Task: estimate the DFT (LDA) result for Mg2ZrTiO6 (R3).
Answer: calculated smallest direct gap 3.197 eV

Q: What does DFT-PBEsol give for HfWTi2Si4 (Pm)?
A: The formation energy is -0.64 eV/atom.

Task: estimate the rev-vdW-DF2 result for Ga2SeS (P3m1) (at 4.5 GPa).
Answer: hole mass (harmonic mean over directions) 0.233 m_e

Q: What does DFT-PBEsol give for Ruddlesden-Popper Sr2MoO4 ((001)-plane biaxial strain: -1.5%)?
A: The volume is 13.5 Å³/atom.

Q: What does DFT-PBE give for ScGaO3 (R32)?
A: The mean electron effective mass is 0.43 m_e.

Task: estimate the DFT-r2SCAN result for a two-dimensional structure of tin monosulfide (remark: doubtful: it relaxed to a cell whose proportions differ from the given one's by over 8%; without LO-TO splitting).
Answer: highest zone-center phonon frequency 314 cm-1

Q: What does PBE+U give for Ba2Sr2Mn3O10 (I4/mmm)?
A: The largest spin moment on one atom is 3.380 μB.

Q: What does DFT-PBEsol give for O3-NaScO2 (remark: without LO-TO splitting)?
A: The highest zone-center phonon frequency is 528 cm-1.

Task: estimate the PW91 result for Zr2CN (R-3m).
Answer: density of states within about 0.2 eV of the Fermi level 0.261 states/eV per atom and mean Fermi velocity 7.968 10⁵ m/s

Q: What does DFT-PBEsol give for CsBaClI2 (Pmmm)?
A: The mean electron effective mass is 0.44 m_e.

Q: What does DFT-PBEsol give for La2Ru3Fe3Si4 (P2/m) (-1.5% uniaxial deformation along [010], cell otherwise fixed)?
A: The net magnetic moment is 0.31 μB/atom.

Measurements on Ni (Fm-3m) find a volume of 10.94 Å³/atom (diffraction).
Task: estimate the DFT-PBEsol result for body-centered cubic nickel.
Answer: volume 10.5 Å³/atom